1. Al2 Cu1 La1 Pt1 (P4/nmm): DFT-r2SCAN bare intraband plasma frequency ħω_p 4.55 eV, lowest principal unscreened plasma frequency 3.25 eV, energy of the lowest-lying plasmon 13.62 eV, localized surface plasmon resonance quality factor −ε1/ε2 at 633 nm 0.79, solar energy absorption of an opaque layer 36 %, VLT (10 nm film) 37 %
2. Na3 Np2 S6 Sr1 (C2/m): DFT-r2SCAN magnetization M 0.6 μB per atom
3. Ba2 F1 In1 O3 (P4/nmm): DFT-r2SCAN bulk modulus K 91 GPa
4. Ta3AlC2 MAX phase: DFT-r2SCAN average Bader charge of Ta 1.33 e, average Bader charge of Al -0.07 e, average Bader charge of C -1.97 e
5. Ga3 Mg3 Pd2 Rh1 (P-62m): DFT-r2SCAN ε2 at 3 eV excluding the intraband (Drude) term 9.2, ε2 at 5 eV excluding the intraband (Drude) term 6.4
6. Ag3 P1 Te4 (Pmn2_1): r²SCAN+rVV10 ratio of bulk modulus to shear modulus 3.36, longitudinal wave speed cL 3.09 km/s, transverse elastic wave velocity vt 1.42 km/s, mean sound velocity vm 1.60 km/s, characteristic Debye temperature Θ 154 K, glass limit of κ_lat 0.34 W/(m K)
7. O9 Pu1 S2 (P-1): r²SCAN+U max. atomic-sphere spin moment ms 1.62 μ_B
8. B2 Co3 Ta1 (Imma): DFT-r2SCAN computed Eg^SOC 0.00 eV
9. LaRu2SbN (Cmcm): DFT-r2SCAN bare intraband plasma frequency ħω_p 3.07 eV, lowest principal unscreened plasma frequency 2.59 eV, energy of the lowest-lying plasmon 8.93 eV, solar energy absorption of an opaque layer 49 %, VLT (10 nm film) 23 %, hyperbolic window width 0.00 eV
10. Mg3Ni4Ga (I4/mmm): DFT-r2SCAN Fermi-level DOS projected onto Ni 3d orbitals (per eV per Ni atom) 0.54, Fermi-level DOS projected onto Ga 4s orbitals (per eV per Ga atom) 0.046, Fermi-level DOS projected onto Ga 4p orbitals (per eV per Ga atom) 0.44
11. C2 Hg1 Na2 O6 (R-3): DFT-r2SCAN zz component of the O electric-field-gradient tensor in its principal axis system -12.5 ×10²¹ V/m², ηQ(O) 0.94, O NQCC (absolute value) 7.76 MHz, highest NQR transition frequency for O 2.07 MHz
12. Nb2 S3 (C2/m): DFT-r2SCAN (remark: metallic, and in good metals electrons carry most of the heat) ratio of bulk modulus to shear modulus 1.70, longitudinal wave speed cL 5.66 km/s, transverse elastic wave velocity vt 3.25 km/s, mean sound velocity vm 3.61 km/s, characteristic Debye temperature Θ 410 K, glass limit of κ_lat 0.98 W/(m K)
13. D019 trinickel aluminide: DFT-r2SCAN volume-specific absorption cross-section σ_abs/V of a small sphere in H₂O (400–700 nm) 18 μm²/μm³, volume-specific absorption cross-section σ_abs/V of a small sphere in H₂O (700–1350 nm) 3.2 μm²/μm³
14. Ge1 Y1 Zn2 (P4/mmm): DFT-r2SCAN shortest Y–Ge bond length 2.91 Å, shortest Zn–Zn bond length 2.91 Å
15. Bi6MgO4(PO4)4 (P-1): r²SCAN+SOC electronic band gap at the r2SCAN+SOC level 3.46 eV
16. Fe1 Mn1 Se4 (C2/m): r²SCAN+rVV10 μ_Mn 3.27 μ_B
17. Ca1 Cl6 Mn2 (C2/m): r²SCAN+U+rVV10 volume 24 A^3/atom
18. Ge3 Mo12 Pt1 (Pmmm): DFT-r2SCAN per-atom electron population of the occupied Ge(4p) states 2.9, centre of gravity of the occupied Ge 4p states with respect to the Fermi energy -4.43 eV
19. Cs2Pd4U6S17 (P4/mnc): DFT-r2SCAN shortest Pd–S bond length 2.35 Å, shortest U–S bond length 2.69 Å, shortest Cs–S bond length 3.41 Å
20. Li2 P2 Pt1 (P4/mbm): DFT-r2SCAN L* (CIELAB colour) 58, a* -3, CIELAB b* (+ yellow, − blue) -7, C*ab 7
21. xenotime-type lutetium phosphate: DFT-r2SCAN elastic tensor component C11 304 GPa, elastic tensor component C12 33.3 GPa, elastic tensor component C13 108 GPa, elastic tensor component C33 397 GPa, elastic tensor component C44 86.6 GPa, elastic tensor component C66 24.0 GPa; vs lab value: C11 320 GPa (Brillouin scattering), C12 36 GPa (Brillouin scattering), C13 115 GPa (Brillouin scattering), C33 382 GPa (Brillouin scattering), C44 84.6 GPa (Brillouin scattering), C66 21.7 GPa (Brillouin scattering)
22. Ba5 Ga1 In4 (P4/mmm): DFT-r2SCAN formation energy -0.5 eV atom⁻¹
23. Br8 Hg1 Tl1 V2 (P1): r²SCAN+U+rVV10 absolute local spin moment on Hg including SOC 0.32 μ_B, absolute local spin moment on V including SOC 1.72 μ_B, net spin magnetic moment including spin–orbit interaction 3.01 μB per formula unit
24. C6 Nb2 Sc3 W1 (C2/m): DFT-r2SCAN worst-axis resistivity scaling figure of merit ρ0 × λ 18.2 ×10⁻¹⁶ Ω m²